Simulation summary

zincblende InSb; HSE; calculated minimum vertical gap between the valence and conduction bands 0.37 eV; vs experiment: band gap 0.18 eV (cubic, 300 K)
CdZn2S3 (Fdd2, #43); r2SCANh; calculated minimum vertical gap between the valence and conduction bands 2.82 eV; calculated SOC-corrected band gap 2.80 eV; density ρ 4.41 g/cm3; decomposition energy (negative if stable) 12 meV per atom
carlfriesite (CaTe3O8); HSE; calculated minimum vertical gap between the valence and conduction bands 3.95 eV; calculated SOC-corrected band gap 3.86 eV; density ρ 5.59 g/cm3; decomposition energy (negative if stable) -9 meV per atom; vs experiment: density 5.699 g/cm³ (carlfriesite, calculated from cell, X-ray)
Mn2InCr3Se8 (R-3m, #166); HSE; calculated minimum vertical gap between the valence and conduction bands 1.49 eV
BaLa4Ti4O15 (P3c1, #158); HSE; calculated minimum vertical gap between the valence and conduction bands 4.66 eV; calculated SOC-corrected band gap 4.60 eV; density ρ 6.18 g/cm3; decomposition energy (negative if stable) 29 meV per atom; vs experiment: BaLa4Ti4O15 (P-3c1): band gap 3.85 eV (powder, diffuse reflectance onset)
SrBiO2Cl (Cmcm, #63); HSE; calculated minimum vertical gap between the valence and conduction bands 4.64 eV; vs experiment: band gap 3.5 eV (powder)
melilite-type Sm2Be2GeO7; HSE (remark: 4f levels left out); calculated minimum vertical gap between the valence and conduction bands 6.37 eV; calculated SOC-corrected band gap 6.34 eV
Cu2SiSeS2 (Imm2, #44); HSE; calculated minimum vertical gap between the valence and conduction bands 1.35 eV; calculated SOC-corrected band gap 1.27 eV
RaVS3 (Cmc2_1, #36); HSE; calculated minimum vertical gap between the valence and conduction bands 1.97 eV
ZnAlAsS (Pmn21); r2SCANh; calculated minimum vertical gap between the valence and conduction bands 2.29 eV; calculated SOC-corrected band gap 2.26 eV; density ρ 3.91 g/cm3; decomposition energy (negative if stable) 11 meV per atom
Pb3CdSe4 (R-3m, #166); HSE; calculated minimum vertical gap between the valence and conduction bands 0.89 eV
YTiO3F (C2/m); HSE; calculated minimum vertical gap between the valence and conduction bands 5.34 eV; calculated SOC-corrected band gap 5.27 eV
Sc2Te3 (R-3m, #166); HSE; calculated minimum vertical gap between the valence and conduction bands 1.96 eV; density ρ 4.98 g/cm3; vs experiment: Sc2Te3 (phase not stated): density 5.29 g/cm³
AlOF (Pnma, #62); HSE; calculated minimum vertical gap between the valence and conduction bands 7.30 eV
AlNbO4 (Cmmm, #65); HSE; calculated minimum vertical gap between the valence and conduction bands 3.05 eV; density ρ 4.97 g/cm3; decomposition energy (negative if stable) 89 meV per atom
Sr3Ge2O7 (I4/mmm, #139); r2SCANh; calculated minimum vertical gap between the valence and conduction bands 3.91 eV; calculated SOC-corrected band gap 3.33 eV; density ρ 5.98 g/cm3; decomposition energy (negative if stable) 75 meV per atom
Al2S3 (Cc, #9), without spin polarization; HSEsol; calculated minimum vertical gap between the valence and conduction bands 3.43 eV; density ρ 2.36 g/cm3; vs experiment: Al2S3 (wurtzite): density 2550 kg/m³, or 2.55 g/cm³; Al2S3 (α, P61): band gap 4.1 eV (300 K)
K2Ga3 (I4/mmm); HSE; calculated minimum vertical gap between the valence and conduction bands 0.87 eV; calculated SOC-corrected band gap 0.71 eV
Ca2Bi2O5 (P-1, #2); HSE; calculated minimum vertical gap between the valence and conduction bands 3.75 eV
Ag2CdSnTe3S (Cm, #8); HSE; calculated minimum vertical gap between the valence and conduction bands 0.67 eV
β-HfMo2O8 (C2/c); r2SCANh; calculated minimum vertical gap between the valence and conduction bands 4.28 eV; calculated SOC-corrected band gap 4.20 eV; density ρ 5.86 g/cm3; decomposition energy (negative if stable) -9 meV per atom
Li2Ti4O9 (P-3c1, #165); r²SCAN; calculated minimum vertical gap between the valence and conduction bands 3.49 eV
wurtzite-stannite Ag2HgSnSe4; HSE06+D3; calculated minimum vertical gap between the valence and conduction bands 0.51 eV; density ρ 6.56 g/cm3; decomposition energy (negative if stable) 13 meV per atom; vs experiment: density 6.523 g/cm³ (orthorhombic, calculated from X-ray cell)
ordered Ga0.5Al1.5O3 (P-1, #2); HSE; calculated minimum vertical gap between the valence and conduction bands 5.95 eV; density ρ 4.27 g/cm3; decomposition energy (negative if stable) 11 meV per atom; vs experiment: Ga0.5Al1.5O3 (alloy, R-3c): band gap 7.88 eV (film, XPS energy-loss onset)